First-principles data

orthorhombic Cs<sub>4</sub>Au<sub>2</sub>PBi [Amm2, no. 38] by HISS => calculated smallest direct gap 1.764 eV
trigonal SrH<sub>2</sub>S<sub>2</sub> [P-3m1, no. 164] by DD-r²SCANH => calculated smallest direct gap 6.081 eV
tetragonal BeHg<sub>3</sub>S<sub>4</sub> [I-42m, no. 121] by r²SCAN0+SOC => calculated smallest direct gap 2.291 eV
rhombohedral PbBrI [R-3m, no. 166], at 3 GPa by rVV10 => calculated smallest direct gap 1.666 eV
GaAl4P2As3 [I-4m2] by AM05 => calculated smallest direct gap 1.490 eV
MgIn2SnN4 [I-42m], on the lattice of MgGa2SnN4 by HSE12s => calculated smallest direct gap 2.139 eV
trigonal InAlP<sub>2</sub> [P3m1, no. 156], at 1 GPa by HSE => calculated smallest direct gap 2.517 eV [expt.: Al0.5In0.5P (alloy, F-43m): smallest direct gap = 2.69 eV (film, 5 K)]
trigonal LaSc<sub>2</sub>In<sub>3</sub>N<sub>6</sub> [P3m1, no. 156] by HSE => calculated smallest direct gap 1.968 eV
BeZn3TeS3 [R3m] by GAM => calculated smallest direct gap 1.915 eV
monoclinic K<sub>2</sub>NaH<sub>2</sub>F [Cm, no. 8], under biaxial strain of +2.4% in the (001) plane by GW (G0W0 from r²SCAN) => calculated smallest direct gap 6.261 eV
rhombohedral MgLa<sub>2</sub>TiO<sub>6</sub> [R-3, no. 148] by LDA (VWN) => calculated smallest direct gap 3.336 eV
ScAuO2 [P63/mmc] by MS0 => calculated smallest direct gap 2.074 eV
B8 BaO, P63/mmc before relaxation by GW (G0W0 from PBEsol) => calculated smallest direct gap 3.720 eV [expt.: BaO (NaCl type, Fm-3m): smallest direct gap = 3.98 eV (single crystal, 2 K, direct gap at X point)]
RbO2Cl [Cmcm], +1.8% shear strain between [001] and [100] by PBE0 => calculated smallest direct gap 5.518 eV
LiSe [Cmce] by HSE => calculated smallest direct gap 1.871 eV
Rb2CdO2 [I4/mmm] by HSE => calculated smallest direct gap 2.920 eV
rhombohedral MgCdSe<sub>2</sub> [R3m, no. 160] by HSE => calculated smallest direct gap 2.284 eV
monoclinic AuS [C2/m, no. 12], under biaxial strain of -1.5% in the (100) plane by rev-vdW-DF2 => calculated smallest direct gap 1.078 eV
TiSnO4 [Cmmm], on the lattice of HfSnO4 by HSE => calculated smallest direct gap 2.971 eV
rhombohedral InAl<sub>4</sub>P<sub>5</sub> [R3m, no. 160], under biaxial strain of +0.5% in the (0001) plane by r²SCAN => calculated smallest direct gap 2.431 eV
tetragonal Ba<sub>2</sub>HfS<sub>2</sub>Se<sub>2</sub> [I4/mmm, no. 139], under biaxial strain of +2.4% in the (001) plane by DD-r²SCANH => calculated smallest direct gap 1.921 eV
MgPb2I6 [C2/m], +1.5% uniaxial strain along [010] by rVV10 => calculated smallest direct gap 2.410 eV
LiO [C2/m] by HSE => calculated smallest direct gap 5.096 eV [expt.: LiO (P63/mmc): optical gap = 3.0 eV (powder, 295 K, UV/Vis diffuse reflectance)]
Mg₄SSeTe₂ [R3m, no. 160] by r²SCAN => calculated smallest direct gap 2.210 eV